Crystal	Space group	experiment	Theory	Result
MnYC2	Cmcm, No. 63	-	PBEsol	intrinsic resistivity at 300 K 33 micro-ohm cm
L12 InNi3	-	InNi3 (P63/mmc): resistivity = 142 μΩ cm (film, 20 nm, in the basal plane, 300 K)	PBEsol	intrinsic resistivity at 300 K 11 micro-ohm cm
FeTi2O5	C2/c	-	r²SCAN+U	rms atomic displacement of iron per Cartesian direction at 298 K 0.075 Å; rms atomic displacement of titanium per Cartesian direction at 298 K 0.070 Å; rms atomic displacement of oxygen per Cartesian direction at 298 K 0.078 Å
Ca4Ru6O19	I23	-	HSE06	electronic contribution to the dielectric constant 7.46; real part of the refractive index 2.73; optical birefringence 0.000; electronic zero-frequency reflectivity R(0) 0.215; optical polarizability 60.9 Å³ per formula unit